Formula & Symmetry & Case & Functional & Remark & Result & measured \\
\hline
tetragonal CaRh$_2$Ge$_2$ & #129 & (100) face, d$_{slab}$ = 6.3 Å & LDA & - & electronic density of states near the Fermi level (within about 0.2 eV) 0.551 states/eV per atom & - \\
monoclinic Sr$_3$NiAu & #12 & (010) face, d$_{slab}$ = 8.2 Å & HSE06 & - & electronic density of states near the Fermi level (within about 0.2 eV) 0.544 states/eV per atom & - \\
monoclinic ScNbO$_4$ & #12 & (110) face, d$_{slab}$ = 3.7 Å & MS-B86bl & - & CBM depth below vacuum 2.59 eV & - \\
YLF (LiYF$_4$) & - & (101) face, d$_{slab}$ = 9.3 Å & PBEsol & doubtful: the cell's symmetry or starting geometry may have kept it from a lower structure & surface energy γ 1.01 J m⁻² & - \\
rhombohedral Sc$_3$Pt$_4$In & #166 & neutral indium vacancy (VIn), 32-atom supercell, referenced to the pure elements & PET-MAD-S 1.6 (machine-learned potential) & - & energy of formation 1.96 eV & - \\
monoclinic Mn$_2$Sn$_3$O$_8$ & #12 & nitrogen substituting for oxygen (NO) (next to 3 Sn), site fraction 1/16 & HSE06 & - & calculated HOMO-LUMO gap 0.797 eV; M$_{tot}$ per cell 19 μ_B; highest spin magnetic moment among all atomic sites 4.338 μ_B & - \\
triclinic Ba$_9$In$_4$N & #2 & bismuth substituting for indium (BiIn), site fraction 1/8 & TM & - & electronic density of states near the Fermi level (within about 0.4 eV) 0.964 states/eV per atom & - \\
Sn$_2$GeS$_3$ & - & two-dimensional (2D) nanosheet & WC & doubtful: it includes the strain energy of another functional's geometry & formation energy from the elements -0.34 eV/atom & - \\
monoclinic Y$_3$Se$_2$S$_2$ & #12 & (001) face, d$_{slab}$ = 6.8 Å & BEEF-vdW & - & work function Φ 4.01 eV & - \\
tetragonal Zr$_4$NiZn$_3$ & #123 & - & LDA & - & electronic density of states near the Fermi level (within about 0.2 eV) 0.865 states/eV per atom & - \\
cubic NiAl$_{12}$ & #204 & (001) face, d$_{slab}$ = 3.7 Å & MGGAC & - & electronic density of states near the Fermi level (within about 0.2 eV) 0.332 states/eV per atom & - \\
tetragonal CrMn$_2$Co & #123 & (110) face, d$_{slab}$ = 4.0 Å & r2SCAN & doubtful: it includes the strain energy of another functional's geometry & surface energy γ 2.42 J m⁻² & - \\
monoclinic RuOsTe$_4$ & #10 & - & PBEsol & - & hole conductivity effective mass (directional harmonic mean) 0.392 m_0; G$_{Hill}$ 77.54 GPa; VRH Young's modulus 193.7 GPa; ν (Hill average) 0.249; v$_L$ (polycrystal) 4.865 km/s & - \\
Ga2Al2P3As & P3m1 & (11-20) surface, 5.8 Å film & HSE06 & - & valence band maximum below the vacuum level 6.09 eV & - \\
HfGa2-type TiAl$_2$ & - & mercury substituting for aluminum (HgAl) (next to 6 Al and 6 Ti), site fraction 1/16 & HSE06 & - & electronic density of states near the Fermi level (within about 0.4 eV) 0.325 states/eV per atom & - \\
rhombohedral LaCu$_3$S$_3$ & #148 & selenium substituting for sulfur (SeS), site fraction 1/12 & r2SCAN & - & a-axis lattice constant 6.777 angstrom; unit cell dimension c 20.07 angstrom; average nearest-neighbor distance at the 4-coordinate dopant site 2.490 angstrom; volume change per atom 1.078 % & - \\
Sc5SiSe4 & I4/m & (100) surface, 17.1 Å film & r2SCAN & - & surface energy γ 0.93 J m⁻² & - \\
monoclinic In$_3$SbTe$_6$ & #11 & selenium substituting for tellurium (SeTe) (site 1 of 6), site fraction 1/24 & rVV10 & - & electronic density of states near the Fermi level (within about 0.4 eV) 0.250 states/eV per atom & - \\
monoclinic Y$_4$In$_5$Se$_3$ & #12 & - & SevenNet-l3i5 (machine-learned potential) & - & mean atomic volume 25.0 Å³/atom & - \\
orthorhombic CdHgZn$_2$Se$_4$ & #25 & - & optPBE-vdW & - & calculated largest eigenvalue gap in the neighborhood of the Fermi level 0.306 eV; calculated HOMO-LUMO gap 0.306 eV & - \\
In4AlAsSb4 & P1 & Ga substituting for In (site 4 of 4), 1 in 12 & r2SCAN & - & a-axis lattice constant 4.495 angstrom; lattice parameter b 6.349 angstrom; unit cell dimension c 11.87 angstrom; average nearest-neighbor distance at the 4-coordinate dopant site 2.666 angstrom; volume change per atom -1.315 % & - \\
trigonal ordered Hf$_{0.5}$Zr$_{1.5}$N & #164 & neutral hafnium vacancy (VHf), periodic cell with 36 atoms & r2SCAN+SOC & - & electronic density of states near the Fermi level (within about 0.4 eV) 0.662 states/eV per atom & - \\
rhombohedral Ga$_2$SnI$_6$ & #146 & - & rVV10 & - & compression modulus 14 GPa & - \\
monoclinic SrPSe$_3$ & #14 & (100) face, d$_{slab}$ = 11.5 Å & HSE12 & - & calculated band gap 3.28 eV & - \\
zinc-blende CdSe & F-43m & Te substituting for Cd, 12.5% Te & HSE06 & - & calculated largest eigenvalue gap in the neighborhood of the Fermi level 0.561 eV; calculated HOMO-LUMO gap 0.561 eV & undoped CdSe (zincblende, F-43m): band gap 1.7 eV (300 K) \\
BaWO3 & Pm-3m & - & PBEsol & - & mean atomic volume 13.1 Å³/atom & - \\
HfPt2Se3Te3 & Cm & - & B3PW91 & doubtful & calculated largest eigenvalue gap in the neighborhood of the Fermi level 0.695 eV; calculated HOMO-LUMO gap 0.695 eV & - \\
tetragonal CoPd$_2$Al$_3$ & #123 & - & r2SCAN & - & formation energy from the elements -0.77 eV/atom & - \\
rhombohedral La$_2$S$_3$ & #167 & - & HSE06 & - & mean atomic volume 29.5 Å³/atom & La2S3 (Pnma): volume 25.78 Å³/atom (diffraction) \\
tetragonal Mg$_2$HfZrRh$_2$Ga$_2$ & #115 & - & PBEsol & - & electronic density of states near the Fermi level (within about 0.4 eV) 0.439 states/eV per atom; formation energy referenced to the F$\bar{4}$3m phases of MgHfRhGa and MgZrRhGa -0.581 meV atom⁻¹ & - \\
rhombohedral Sc$_4$AgCu$_2$Zn & #166 & neutral zinc vacancy (VZn), 32-atom supercell, referenced to the pure elements & r2SCAN+SOC & - & energy of formation 1.50 eV & - \\
tetragonal YRu$_2$GeSi & #107 & - & PET-OMat-S (machine-learned potential) & - & compression modulus 143 GPa & - \\